Simulation summary

| crystal | symmetry | case | measured | method | volume [Å³/atom] |
|---|---|---|---|---|---|
| monoclinic BaZrAl4Ge4 | P2/m | - | - | PET-OMAD-S (machine-learned potential) | 21 |
| rhombohedral Pt4Bi7Sb | R3 | biaxially strained by -0.8% in the (0001) plane | - | PET-OMat-S (machine-learned potential) | 26 |
| tetragonal VMoN2 | P4/mmm | - | - | GGA-PBEsol | 9 |
| zinc-blende CuCl | F-43m | - | volume 19.90 Å³/atom (diffraction) | PBE+U | 20 |